DFT results

LDA run on Na3HF2 in Immm finished: ΔHf = -2.01 eV/atom
optB86b-vdW run on Hf2TiZr6Ag3 in No. 65 (remark: doubtful: it includes the strain energy of another functional's geometry) finished: ΔHf = -0.09 eV/atom
PBEsol run on Pb6CdSe7 in No. 139 finished: ΔHf = -0.52 eV/atom
r2SCAN run on Ba3ZrSnPbO9 in No. 156 finished: ΔHf = -2.67 eV/atom
r2SCAN run on Zr2Ta3Ir in No. 166 finished: ΔHf = -0.43 eV/atom
r2SCAN run on NaLaVO4 in No. 129 (remark: not the ground state) finished: ΔHf = -2.94 eV/atom
HSE06 run on YPdP in No. 216 finished: ΔHf = -1.26 eV/atom
PBEsol run on MoSi5Sn6 in No. 156 finished: ΔHf = 0.43 eV/atom
r2SCAN run on SnZrI5Cl in P1 finished: ΔHf = -1.14 eV/atom
MS1 run on MgIrAgAl in F-43m finished: ΔHf = -0.44 eV/atom
revTPSS run on CrB-type TiB (remark: doubtful: it includes the strain energy of another functional's geometry) finished: ΔHf = -0.92 eV/atom; vs expt.: TiB (Pnma): formation enthalpy = -160.25 kJ/mol (298 K)
r2SCAN run on NbPt2Zn3 in No. 123 finished: ΔHf = -0.43 eV/atom
PET-OMat-S (machine-learned potential) run on ordered Pd2Si0.5Ge0.5 in No. 74 finished: ΔHf = -0.55 eV/atom
TM run on ScAg2Zn in No. 225 finished: ΔHf = -0.19 eV/atom
revTPSS run on L12 HfIr3 finished: ΔHf = -0.81 eV/atom
r2SCAN run on Ta2S5 in No. 12 finished: ΔHf = -0.84 eV/atom
r2SCAN run on Mg2Zr2Al in I4/mmm finished: ΔHf = -0.22 eV/atom
PET-OMAD-S (machine-learned potential) run on Ti2Ga in No. 139 finished: ΔHf = -0.37 eV/atom; vs expt.: Ti2Ga (P63/mmc): formation enthalpy = -117 kJ/mol (powder, 298 K, direct synthesis calorimetry)
HSE06 run on PtAsS in No. 31 (remark: doubtful: it includes the strain energy of another functional's geometry) finished: ΔHf = -0.43 eV/atom
PBEsol run on Ni6GeAs in No. 123 finished: ΔHf = -0.28 eV/atom
PBEsol run on Cu3VS3Se in No. 160 finished: ΔHf = -0.60 eV/atom
HSE06 run on PtRhIn2 in No. 123 finished: ΔHf = -0.61 eV/atom
HSE06 run on Ti3MoSi2Ge2 in No. 25 finished: ΔHf = -0.39 eV/atom
LDA run on LiFeF6 in No. 148 finished: ΔHf = -2.36 eV/atom
LDA run on Ag2IrCuAl2 in No. 22 (remark: doubtful: it includes the strain energy of another functional's geometry) finished: ΔHf = -0.14 eV/atom
OFR2 run on ReCrB2 in No. 38 finished: ΔHf = -0.32 eV/atom
PBEsol run on Zn3STe2 in No. 44 finished: ΔHf = -0.51 eV/atom
PBEsol run on Mg3Cd2ZnTe6 in No. 115 finished: ΔHf = -0.59 eV/atom
r2SCAN run on AlB2P2Sb in P3m1 finished: ΔHf = -0.07 eV/atom
MS2 run on InGa5Sb6 in No. 146 (remark: doubtful: it includes the strain energy of another functional's geometry) finished: ΔHf = -0.11 eV/atom
r2SCAN run on Ca2Y6Ga3Si in I4mm finished: ΔHf = -0.40 eV/atom
MACE-MPA-0 (machine-learned potential) run on Sr2Li3Al4Si in P-4m2 finished: ΔHf = -0.14 eV/atom